rock-salt ScP (Fm-3m) was studied in PET-OMat-S (machine-learned potential), where its longitudinal wave velocity of the polycrystalline aggregate equals 7.133 km s⁻¹, its polycrystalline transverse sound velocity equals 4.211 km s⁻¹ and its Debye temperature from elastic wave velocities equals 522.1 K.
Within PET-OMAD-S (machine-learned potential), YPtSb (F-43m) is found to have a longitudinal wave velocity of the polycrystalline aggregate of 4.250 km s⁻¹, a polycrystalline transverse sound velocity of 2.329 km s⁻¹ and a Debye temperature from elastic wave velocities of 271.0 K. When it is measured, the longitudinal speed of sound is 4.409 km/s (polycrystal, 92.4% dense, ultrasonic pulse echo), the transverse speed of sound is 2.512 km/s (polycrystal, 92.4% dense, ultrasonic pulse echo) and the Debye temperature is 283 K (polycrystal, 92.4% dense, from elastic constants, from ultrasonic pulse-echo speeds of sound).
Within GGA-PBEsol, InGaN2 (P3m1) (biaxial ε∥ = -1.2%, (0001) plane) is found to have a longitudinal wave velocity of the polycrystalline aggregate of 6.242 km s⁻¹, a polycrystalline transverse sound velocity of 3.269 km s⁻¹ and a Debye temperature from elastic wave velocities of 461.4 K.
Within PET-OMAD-S (machine-learned potential), antifluorite Li2S (Fm-3m) (pressurized to 20 GPa) is found to have a longitudinal wave velocity of the polycrystalline aggregate of 9.396 km s⁻¹, a polycrystalline transverse sound velocity of 4.933 km s⁻¹ and a Debye temperature from elastic wave velocities of 730.3 K.
Within GGA-PBEsol, Cs2RbI3 (P-3m1) is found to have a longitudinal wave velocity of the polycrystalline aggregate of 2.257 km s⁻¹, a polycrystalline transverse sound velocity of 1.294 km s⁻¹ and a Debye temperature from elastic wave velocities of 120.7 K.
pyrite-type NiAs2 was studied in PET-OMAD-S (machine-learned potential), where its longitudinal wave velocity of the polycrystalline aggregate equals 5.114 km s⁻¹, its polycrystalline transverse sound velocity equals 2.687 km s⁻¹ and its Debye temperature from elastic wave velocities equals 358.0 K.
GaAs was studied in GGA-PBEsol, where its longitudinal wave velocity of the polycrystalline aggregate equals 4.889 km s⁻¹, its polycrystalline transverse sound velocity equals 2.848 km s⁻¹ and its Debye temperature from elastic wave velocities equals 332.3 K. In the lab, GaAs (F-43m) shows a longitudinal speed of sound of 5.24 km/s, a transverse speed of sound of 3.35 km/s (single crystal, 300 K, piezoelectrically active shear mode) and a Debye temperature of 355 K (zincblende).